Calculations on BeNaP (space group P4/nmm) with PET-OMAD-S (machine-learned potential) (remark: without LO-TO splitting) yield a maximum zone-center phonon frequency (no LO-TO splitting) of 583 1/cm.

Calculations on ordered CaAuAs₀.₅P₀.₅ (space group P3m1) with r2SCAN (remark: doubtful; without LO-TO splitting) yield a maximum zone-center phonon frequency (no LO-TO splitting) of 223 1/cm.

With r²SCAN+rVV10, we obtain for HfTe₂ (space group P6₃mc) (remark: without LO-TO splitting) a maximum zone-center phonon frequency (no LO-TO splitting) of 188 1/cm.

Calculations on ordered In₀.₈Al₀.₂P₀.₂Sb₀.₈ (space group I4̄m2) with r2SCAN (remark: without LO-TO splitting) yield a maximum zone-center phonon frequency (no LO-TO splitting) of 317 1/cm.

Calculations on ordered BeZn₀.₅Hg₀.₅S₂ (space group P4̄2m) with PET-OMAD-S (machine-learned potential) (remark: without LO-TO splitting) yield a maximum zone-center phonon frequency (no LO-TO splitting) of 543 1/cm.

With HSE06, we obtain for hcp Fe (space group P6₃/mmc) (+2.25% shear, axes [0001] and [11̄00]) (remark: without LO-TO splitting) a maximum zone-center phonon frequency (no LO-TO splitting) of 343 1/cm.

With rVV10, we obtain for Al2C (space group P-3m1) (remark: without LO-TO splitting) a maximum zone-center phonon frequency (no LO-TO splitting) of 562 1/cm.

Calculations on AsCs₂F₆Rb (space group Fm3̄m) with r2SCAN (remark: without LO-TO splitting) yield a maximum zone-center phonon frequency (no LO-TO splitting) of 480 1/cm.

Calculations on MgO₃Sn (space group P2₁/m) (-3% (001) biaxial strain) with rVV10 (remark: without LO-TO splitting) yield a maximum zone-center phonon frequency (no LO-TO splitting) of 734 1/cm.

With HSE06, we obtain for tetragonal zircon BiVO4 (space group I41/amd) (+1.6% uniaxial strain along [100]) (remark: without LO-TO splitting) a maximum zone-center phonon frequency (no LO-TO splitting) of 899 1/cm. In the lab, unstrained BiVO4 (I41/amd) shows a highest zone-centre phonon of 858 cm⁻¹ (Raman).

Calculations on C (space group Fd3̄m) (+2.25% shear, axes [001] and [110]) with r²SCAN+D3(BJ)-ATM (remark: without LO-TO splitting) yield a maximum zone-center phonon frequency (no LO-TO splitting) of 1359 1/cm. Measurements on unstrained C (diamond, Fd-3m) find a highest zone-centre phonon of 1332 cm⁻¹ (single crystal, Raman).

With LDA, we obtain for ClITe (space group P1) (remark: without LO-TO splitting) a maximum zone-center phonon frequency (no LO-TO splitting) of 315 1/cm.

Calculations on NbRuSi (space group P6̄m2) (+2% (101̄0) biaxial strain) with HSE06 (remark: without LO-TO splitting) yield a maximum zone-center phonon frequency (no LO-TO splitting) of 376 1/cm.

Calculations on Hg2SnSiAs4 (space group I-4) (+2% biaxial strain in the (001) plane) with r2SCAN (remark: without LO-TO splitting) yield a maximum zone-center phonon frequency (no LO-TO splitting) of 357 1/cm.

Calculations on AgNi₅ (space group Cmmm) with PBEsol (remark: without LO-TO splitting) yield a maximum zone-center phonon frequency (no LO-TO splitting) of 277 1/cm.

With HISS, we obtain for Zr2Al (space group I4/mcm) (on the lattice of Zr2Si) (remark: without LO-TO splitting) a maximum zone-center phonon frequency (no LO-TO splitting) of 411 1/cm.

With HSE06, we obtain for Al₂Fe₃Ga (space group P4/mmm) (remark: doubtful: it relaxed to a cell whose proportions differ from the given one's by over 8%; without LO-TO splitting) a maximum zone-center phonon frequency (no LO-TO splitting) of 325 1/cm.

Calculations on ordered In₀.₅Al₁.₅NAs (space group P3m1) with HISS (remark: without LO-TO splitting) yield a maximum zone-center phonon frequency (no LO-TO splitting) of 770 1/cm.

Calculations on ordered Sn₀.₂₅Ge₁.₇₅C (space group P3m1) (under uniaxial strain of +0.5% in the [112̄0] direction) with PET-MAD-S 1.6 (machine-learned potential) (remark: without LO-TO splitting) yield a maximum zone-center phonon frequency (no LO-TO splitting) of 704 1/cm.

With PET-OMat-S (machine-learned potential), we obtain for As₂Ga₂In₅P₅ (space group R3m) (at 3 GPa) (remark: without LO-TO splitting) a maximum zone-center phonon frequency (no LO-TO splitting) of 363 1/cm.

Calculations on AgCdNaO₄Si (space group I4̄) with r2SCAN (remark: without LO-TO splitting) yield a maximum zone-center phonon frequency (no LO-TO splitting) of 871 1/cm.

Calculations on LuO₂Sc (space group R3̄m) with SevenNet-l3i5 (machine-learned potential) (remark: without LO-TO splitting) yield a maximum zone-center phonon frequency (no LO-TO splitting) of 567 1/cm.

Calculations on CuPd₂Sn (space group Fm3̄m) (in the HfPd₂Sn lattice) with HSE06 (remark: without LO-TO splitting) yield a maximum zone-center phonon frequency (no LO-TO splitting) of 121 1/cm.

Calculations on BaCuP (space group I4₁md) with PBEsol (remark: without LO-TO splitting) yield a maximum zone-center phonon frequency (no LO-TO splitting) of 291 1/cm.

With MACE-MPA-0 (machine-learned potential), we obtain for Zr2MoAu (space group Fm-3m) (remark: without LO-TO splitting) a maximum zone-center phonon frequency (no LO-TO splitting) of 167 1/cm.

Calculations on ordered Hg₀.₅Cd₀.₅S₀.₅Se₀.₅ (space group Pmm2) with r2SCAN (remark: without LO-TO splitting) yield a maximum zone-center phonon frequency (no LO-TO splitting) of 250 1/cm.

Calculations on Al₃GaIn₂Sb₆ (space group P4̄m2) with PBEsol (remark: without LO-TO splitting) yield a maximum zone-center phonon frequency (no LO-TO splitting) of 320 1/cm.

Calculations on LiTiRhSi (space group F-43m) with PET-OMAD-S+D3(BJ) (machine-learned potential) (remark: without LO-TO splitting) yield a maximum zone-center phonon frequency (no LO-TO splitting) of 479 1/cm.

With HSE06, we obtain for F₂NaO₂ (space group C2/m) (remark: without LO-TO splitting) a maximum zone-center phonon frequency (no LO-TO splitting) of 1826 1/cm.

Calculations on ordered Mg₀.₆Zn₀.₄S₀.₆Se₀.₄ (space group R3m) (under uniaxial strain of -0.75% in the [11̄00] direction) with PBEsol (remark: without LO-TO splitting) yield a maximum zone-center phonon frequency (no LO-TO splitting) of 382 1/cm.

With PBEsol, we obtain for AuHf₅ (space group Cmmm) (remark: without LO-TO splitting) a maximum zone-center phonon frequency (no LO-TO splitting) of 150 1/cm.

Calculations on FeZnZr₂ (space group P4/mmm) with PET-OMat-S (machine-learned potential) (remark: without LO-TO splitting) yield a maximum zone-center phonon frequency (no LO-TO splitting) of 216 1/cm.